First-principles data

GGA-PBE predicts that Sr2Mn6As5 (I4/mmm) has a unit-cell parameter a of 4.051 Å and a unit cell dimension c of 31.54 Å.

GGA-PBE predicts that Zn2CdTe3 (#156) (uniaxial [1-100] strain of -2%) has a unit-cell parameter a of 4.408 Å, a unit cell dimension c of 11.04 Å, a mass density of 5.517 g/cm3, a mean nearest-neighbour distance of 2.697 Å, a distance from cadmium to the closest atom in its first coordination shell of 2.803 Å and a maximum distance from Cd to its first-shell neighbors of 2.845 Å.

GGA-PBEsol predicts that Li3BiS3 (R3c) (at 20 GPa) has a unit-cell parameter a of 9.753 Å, a unit cell dimension c of 7.102 Å, a mass density of 5.551 g/cm3, a mean nearest-neighbour distance of 2.333 Å, a distance from sulfur to the closest atom in its first coordination shell of 2.293 Å and a maximum distance from S to its first-shell neighbors of 2.573 Å.

GGA-PBEsol predicts that scandium tantalate (#30) (uniaxial [001] strain of -0.8%) has a unit-cell parameter a of 5.126 Å, a lattice parameter b of 4.792 Å, a unit cell dimension c of 5.620 Å, a mass density of 6.974 g/cm3, a mean nearest-neighbour distance of 1.949 Å and a distance from oxygen to the closest atom in its first coordination shell of 1.915 Å.

r²SCAN predicts that MoRu3 (P63/mmc) (+3% biaxial strain in the (0001) plane) has a unit-cell parameter a of 5.624 Å, a unit cell dimension c of 4.240 Å, a mass density of 11.41 g/cm3, a mean nearest-neighbour distance of 2.664 Å, a distance from ruthenium to the closest atom in its first coordination shell of 2.664 Å and a maximum distance from Ru to its first-shell neighbors of 2.829 Å.

LDA predicts that Ag2Li (#10) has a unit-cell parameter a of 4.684 Å, a lattice parameter b of 2.857 Å, a unit cell dimension c of 6.839 Å, a mass density of 8.215 g/cm3, a mean nearest-neighbour distance of 2.668 Å and an interaxial angle β in the conventional cell of 100.4 deg.

GGA-PBEsol predicts that Sn8AuSb (#21) has a unit-cell parameter a of 6.419 Å, a lattice parameter b of 12.00 Å, a unit cell dimension c of 6.889 Å, a mass density of 7.937 g/cm3 and a mean nearest-neighbour distance of 2.902 Å.

GGA-PBEsol gives InGa2N2As (P3m1) a unit-cell parameter a of 3.547 Å, a unit cell dimension c of 8.942 Å, a mass density of 6.087 g/cm3, a mean nearest-neighbour distance of 2.096 Å, a distance from indium to the closest atom in its first coordination shell of 2.171 Å and a maximum distance from In to its first-shell neighbors of 2.182 Å.

GGA-PBE predicts that GaPb3 (P63/mmc) (+3% biaxial strain in the (0001) plane) has a unit-cell parameter a of 7.048 Å, a unit cell dimension c of 5.630 Å, a mass density of 9.480 g/cm3, a mean nearest-neighbour distance of 3.451 Å, a distance from gallium to the closest atom in its first coordination shell of 3.451 Å and a maximum distance from Ga to its first-shell neighbors of 3.524 Å.

GGA-PBE gives orthorhombic sodium fluoborate (-1% biaxial strain parallel to (001)) a unit-cell parameter a of 6.865 Å, a lattice parameter b of 6.251 Å, a unit cell dimension c of 6.944 Å, a mass density of 2.447 g/cm3, a mean nearest-neighbour distance of 1.572 Å and a distance from boron to the closest atom in its first coordination shell of 1.416 Å. Experiment gives NaBF4 (Cmcm) a = 6.842, b = 6.272, c = 6.795 Å (293 K, synchrotron powder XRD, on the paper's own axes). Experiment gives unstrained NaBF4 (ferruccite, Cmcm) a density of 2.4 g/cm³.

GGA-PBEsol predicts that LaYSc2O6 (I-42m) has a unit-cell parameter a of 5.596 Å, a unit cell dimension c of 8.017 Å, a mass density of 5.472 g/cm3 and a mean nearest-neighbour distance of 2.117 Å.

PBE+D3(BJ) gives BiSbSe3 (Pnma) (-1% uniaxial strain along [010]) a unit-cell parameter a of 11.61 Å, a lattice parameter b of 4.012 Å, a unit cell dimension c of 11.50 Å, a mass density of 7.040 g/cm3, a mean nearest-neighbour distance of 2.739 Å and a distance from antimony to the closest atom in its first coordination shell of 2.648 Å.

GGA-PBE predicts that Ni2CoFe3 (#12) (+1% biaxial strain parallel to (001)) has a unit-cell parameter a of 7.940 Å, a lattice parameter b of 3.638 Å, a unit cell dimension c of 9.977 Å, a mass density of 8.331 g/cm3, a mean nearest-neighbour distance of 2.489 Å and a distance from nickel to the closest atom in its first coordination shell of 2.489 Å.

LDA predicts that V6PN2 (#149) has a unit-cell parameter a of 5.097 Å, a unit cell dimension c of 4.496 Å, a mass density of 5.986 g/cm3 and a mean nearest-neighbour distance of 1.998 Å.

PBE+D3(BJ) gives PbGePAs (#160) (under 2 GPa) a unit-cell parameter a of 3.863 Å, a unit cell dimension c of 25.07 Å, a mass density of 5.929 g/cm3, a mean nearest-neighbour distance of 2.420 Å, a distance from arsenic to the closest atom in its first coordination shell of 2.486 Å and a maximum distance from As to its first-shell neighbors of 2.486 Å.

PBE+D3(BJ) predicts that Bi2Sb2STe5 (#6) (uniaxial [100] strain of +4.5%) has a unit-cell parameter a of 7.720 Å, a lattice parameter b of 4.221 Å, a unit cell dimension c of 10.11 Å, a mass density of 6.987 g/cm3, a mean nearest-neighbour distance of 2.957 Å and a distance from bismuth to the closest atom in its first coordination shell of 2.776 Å.

GGA-PBE gives beta-TaRu a unit-cell parameter a of 3.174 Å, a mass density of 14.64 g/cm3 and a mean nearest-neighbour distance of 2.749 Å. In the lab, it shows a = 3.187 Å (diffraction). In the lab, TaRu (L1_0, P4/mmm) shows a density of 14.83 g/cm³.

GGA-PBEsol predicts that NbCrGe (P-62m) has a unit-cell parameter a of 6.690 Å, a unit cell dimension c of 3.324 Å, a mass density of 8.411 g/cm3, a mean nearest-neighbour distance of 2.499 Å, a distance from chromium to the closest atom in its first coordination shell of 2.389 Å and a maximum distance from Cr to its first-shell neighbors of 2.974 Å.

GGA-PBE predicts that aluminium hydride (#167) (remark: doubtful) has a unit-cell parameter a of 4.475 Å. As measured, it has a = 4.449, c = 11.804 Å (powder).

GGA-PBE predicts that AlGaIn2O6 (#8) (+1% biaxial strain parallel to (100)) has a unit-cell parameter a of 12.52 Å, a lattice parameter b of 3.271 Å, a unit cell dimension c of 6.090 Å, a mass density of 5.692 g/cm3, a mean nearest-neighbour distance of 1.932 Å and a distance from gallium to the closest atom in its first coordination shell of 1.932 Å.

GGA-PBEsol gives FeB (Pnma) (-1.2% uniaxial strain along [010]) a unit-cell parameter a of 5.353 Å, a lattice parameter b of 2.906 Å, a unit cell dimension c of 3.968 Å, a mass density of 7.175 g/cm3, a mean nearest-neighbour distance of 1.946 Å and a distance from boron to the closest atom in its first coordination shell of 1.782 Å. Experiment gives FeB (Pnma) a = 5.505 Å (powder XRD, on the paper's own axes). Experiment gives unstrained FeB (Pnma) a density of 6.75 g/cm³.

GGA-PBEsol predicts that Nb2NAsO (#10) has a unit-cell parameter a of 5.318 Å, a lattice parameter b of 2.866 Å, a unit cell dimension c of 6.427 Å, a mass density of 5.358 g/cm3, a mean nearest-neighbour distance of 2.182 Å and an interaxial angle β in the conventional cell of 113.1 deg.

GGA-PBEsol predicts that CuZr (Pm-3m) has a unit-cell parameter a of 3.225 Å, a mass density of 7.663 g/cm3, a mean nearest-neighbour distance of 2.793 Å, a distance from zirconium to the closest atom in its first coordination shell of 2.793 Å and a maximum distance from Zr to its first-shell neighbors of 2.793 Å. Experimentally, it has a = 3.262 Å (experimental value quoted from Pearson's handbook). Experimentally, CuZr (amorphous, metallic glass) has a density of 7.33 g/cm³.

GGA-PBEsol predicts that Al2Ga3InN6 (#156) (-2.25% biaxial strain parallel to (0001)) has a unit-cell parameter a of 3.138 Å, a unit cell dimension c of 15.93 Å, a mass density of 5.648 g/cm3, a mean nearest-neighbour distance of 1.921 Å, a distance from nitrogen to the closest atom in its first coordination shell of 1.862 Å and a maximum distance from N to its first-shell neighbors of 2.159 Å.

rev-vdW-DF2 gives W4SeTe7 (#156) (uniaxial [1-100] strain of -1%) a unit-cell parameter a of 3.481 Å, a unit cell dimension c of 28.04 Å, a mass density of 9.582 g/cm3, a mean nearest-neighbour distance of 2.700 Å, a distance from tellurium to the closest atom in its first coordination shell of 2.724 Å and a maximum distance from Te to its first-shell neighbors of 2.739 Å.

r²SCAN gives Ti3ZrSi4 (#36) a unit-cell parameter a of 7.355 Å, a lattice parameter b of 10.17 Å, a unit cell dimension c of 6.657 Å, a mass density of 4.632 g/cm3 and a mean nearest-neighbour distance of 2.495 Å.

GGA-PBE gives In3ScO6 (R3) a unit-cell parameter a of 5.508 Å, a unit cell dimension c of 14.67 Å, a mass density of 6.273 g/cm3, a mean nearest-neighbour distance of 2.121 Å, a distance from oxygen to the closest atom in its first coordination shell of 2.084 Å and a maximum distance from O to its first-shell neighbors of 2.298 Å.

PBE+D3(BJ) predicts that ε-indium monoselenide (#187) has a unit-cell parameter a of 4.025 Å, a unit cell dimension c of 16.55 Å, a mass density of 5.542 g/cm3, a mean nearest-neighbour distance of 2.655 Å, a distance from selenium to the closest atom in its first coordination shell of 2.655 Å and a maximum distance from Se to its first-shell neighbors of 2.656 Å. As measured, InSe (P-6m2) has a = 4.005, c = 16.64 Å (X-ray diffraction). As measured, InSe (phase not stated) has a density of 5.55 g/cm³.

GGA-PBEsol predicts that In4Ag3Au (#156) has a unit-cell parameter a of 3.214 Å, a unit cell dimension c of 18.12 Å, a mass density of 10.04 g/cm3, a mean nearest-neighbour distance of 2.874 Å, a distance from indium to the closest atom in its first coordination shell of 2.868 Å and a maximum distance from In to its first-shell neighbors of 3.237 Å.

GGA-PBEsol gives zirconium titanate (#8) (+2% biaxial strain parallel to (001)) a unit-cell parameter a of 12.91 Å, a lattice parameter b of 3.972 Å, a unit cell dimension c of 9.005 Å, a mass density of 4.164 g/cm3, a mean nearest-neighbour distance of 1.903 Å and a distance from oxygen to the closest atom in its first coordination shell of 1.758 Å. In experiments on unstrained ZrTiO4 (orthorhombic, Pbcn), the density is 5.15 g/cm³ (theoretical density from unit cell).

LDA predicts that AlGaSb2 (#156) (uniaxial [1-100] strain of +0.5%) has a unit-cell parameter a of 4.309 Å, a unit cell dimension c of 7.078 Å, a mass density of 4.980 g/cm3, a mean nearest-neighbour distance of 2.635 Å, a distance from aluminum to the closest atom in its first coordination shell of 2.640 Å and a maximum distance from Al to its first-shell neighbors of 2.665 Å.

GGA-PBEsol predicts that Ag4SrAsSb (#160) has a unit-cell parameter a of 4.598 Å, a unit cell dimension c of 24.47 Å, a mass density of 7.957 g/cm3, a mean nearest-neighbour distance of 2.785 Å, a distance from arsenic to the closest atom in its first coordination shell of 2.662 Å and a maximum distance from As to its first-shell neighbors of 2.706 Å.